{"formula": "ScPb2TaO6", "sg": "P4/mmm", "xc": "DFT (PBEsol)", "calculated smallest direct gap [eV]": 1.945}
{"formula": "α-quartz SiO2", "case": "(0001) biaxial strain, ε = +3.6%", "xc": "r2SCAN+D4", "calculated smallest direct gap [eV]": 6.746, "measured": "unstrained SiO2 (P42/mnm): optical gap 8.75 eV (single crystal, 290 K, optical absorption threshold)"}
{"formula": "WSSe", "case": "ultrathin sheet, ε_biax = -0.75% in plane", "xc": "DFT (PBEsol)", "calculated smallest direct gap [eV]": 1.944}
{"formula": "trigonal indium fluoride InF3", "sg": "P-3m1, #164", "case": "12 GPa", "xc": "HSE06@PBE", "calculated smallest direct gap [eV]": 6.598, "measured": "InF3 (R-3c) at ambient pressure: band gap 8.2 eV"}
{"formula": "rhombohedral ScInGaAlO6", "sg": "R3, #146", "case": "+3% (0001) biaxial strain, out-of-plane dimension fixed", "xc": "DFT (PBE)", "calculated smallest direct gap [eV]": 2.758}
{"formula": "orthorhombic chromium tantalum oxide CrTaO4", "sg": "Pmn2_1, #31", "case": "alternating spin-up and spin-down (001) planes", "xc": "r2SCANh", "calculated smallest direct gap [eV]": 2.069, "largest spin moment on one atom [μB]": 2.287, "measured": "CrTaO4 (alloy, P42/mnm): band gap 2.82 eV (UV-vis diffuse reflectance)"}
{"formula": "Tl3Ga3Se5Te", "sg": "Cm", "xc": "PBE+D3(BJ)", "remark": "doubtful: the gap is so narrow that the bands may be crossed or inverted", "calculated smallest direct gap [eV]": 0.080}
{"formula": "rhombohedral potassium bismuth niobium chloride K4BiNbCl12", "sg": "R-3m, #166", "xc": "DFT (PBEsol)", "calculated smallest direct gap [eV]": 0.760}
{"formula": "ScNbO4", "sg": "P-4m2", "case": "at 15 GPa", "xc": "RPBE", "calculated smallest direct gap [eV]": 2.296, "measured": "ScNbO4 (P2/c): optical gap 4.8 eV (from a fit with excitons, not a Tauc plot, at room temperature, by diffuse reflectance, on a powder)"}
{"formula": "tetragonal BaO2", "sg": "I4/mmm, #139", "case": "(110) biaxial strain, ε = +2%", "xc": "HSE06@PBE", "calculated smallest direct gap [eV]": 3.995}
{"formula": "tetragonal CsPbBr2Cl", "sg": "P4/mmm, #123", "case": "(110) biaxial strain, ε = +1%", "xc": "hybrid DFT (HSE06)", "calculated smallest direct gap [eV]": 1.946, "measured": "unstrained CsPbBr2Cl (alloy, Pnma): band gap 2.59 eV"}
{"formula": "double perovskite Sr2MgMoO6", "sg": "I4/m, #87", "case": "+2.4% axial strain in the [100] direction", "xc": "r2SCAN+D3(BJ)", "calculated smallest direct gap [eV]": 2.546, "measured": "unstrained Sr2MgMoO6 (I4/m): band gap 2.7 eV (powder, diffuse reflectance)"}
{"formula": "monoclinic lanthanum tantalum oxide LaTa3O9", "sg": "C2/m, #12", "case": "-1% axial strain in the [010] direction", "xc": "DFT (PBEsol)", "calculated smallest direct gap [eV]": 2.453}
{"formula": "Sn3SiO8", "sg": "C2/m", "case": "-0.5% biaxial strain in the (001) plane", "xc": "LAK", "calculated smallest direct gap [eV]": 2.554}
{"formula": "tetragonal ordered Hf0.5Zr0.5O2", "sg": "P-4m2, #115", "case": "(001) biaxial strain, ε = +0.5%", "xc": "SCAN", "calculated smallest direct gap [eV]": 4.814}
{"formula": "SnBiSbSe4", "case": "ultrathin sheet", "xc": "revPBE", "calculated smallest direct gap [eV]": 0.883}